| formula | symmetry | observed | functional | remark | result |
|---|---|---|---|---|---|
| A-type lanthanum sesquioxide | - | a = 3.93, c = 6.12 Å (powder X-ray diffraction) | BLYP | - | unit-cell edge length a 3.976 Å; c-axis lattice parameter 6.332 Å |
| strontium hafnium oxide | Pnma, orthorhombic | a = 5.765, b = 8.134, c = 5.752 Å (powder, neutron diffraction, on the paper's own axes) | vdW-DF3-opt2 | - | unit-cell edge length a 5.801 Å; cell length b 8.163 Å; c-axis lattice parameter 5.765 Å |
| NaCl-type lanthanum mononitride | - | a = 5.27 Å (diffraction) | r2SCAN | - | unit-cell edge length a 5.307 Å |
| rhombohedral elemental sulfur | R-3, rhombohedral | a = 10.818, c = 4.28 Å (rhombohedral, S6 rings, 298 K, X-ray diffraction) | B3LYP | it relaxed far from the starting structure | unit-cell edge length a 16.332 Å; c-axis lattice parameter 8.629 Å |
| sodium nitrite | Imm2, orthorhombic | a = 3.642, b = 5.375, c = 5.653 Å (diffraction, on the paper's own axes) | BEEF-vdW | - | unit-cell edge length a 3.631 Å; cell length b 5.495 Å; c-axis lattice parameter 5.652 Å |
| Cd₁₂Ge₁₇B₈O₅₈ | P-4, tetragonal | a = 14.928, c = 4.697 Å (293 K, diffraction) | r²SCANh | - | unit-cell edge length a 14.929 Å; c-axis lattice parameter 4.693 Å |
| pyrite-type osmium diselenide | - | a = 5.945 Å (pyrite type) | PBE+D3 | - | unit-cell edge length a 5.956 Å |
| NiO | Fm-3m | a = 4.176 Å (rock salt, XRD) | LDA | - | unit-cell edge length a 4.061 Å |
| copper metaborate CuB₂O₄ | - | a = 11.506, c = 5.644 Å (tetragonal) | revPBE+D3 | - | unit-cell edge length a 11.555 Å; c-axis lattice parameter 5.656 Å |
| zinc-blende manganous sulfide | - | a = 5.611 Å (zincblende) | RPBE | - | unit-cell edge length a 5.578 Å |
| uranium(II) oxide | Fm-3m, cubic | a = 4.93 Å (rock salt, sample also contained U) | PBE0 | - | unit-cell edge length a 4.889 Å |
| orthorhombic chromium monoboride | - | a = 2.967, b = 7.853, c = 2.927 Å (polycrystal, X-ray diffraction, on the paper's own axes) | r2SCAN | - | unit-cell edge length a 2.905 Å; cell length b 7.815 Å; c-axis lattice parameter 2.912 Å |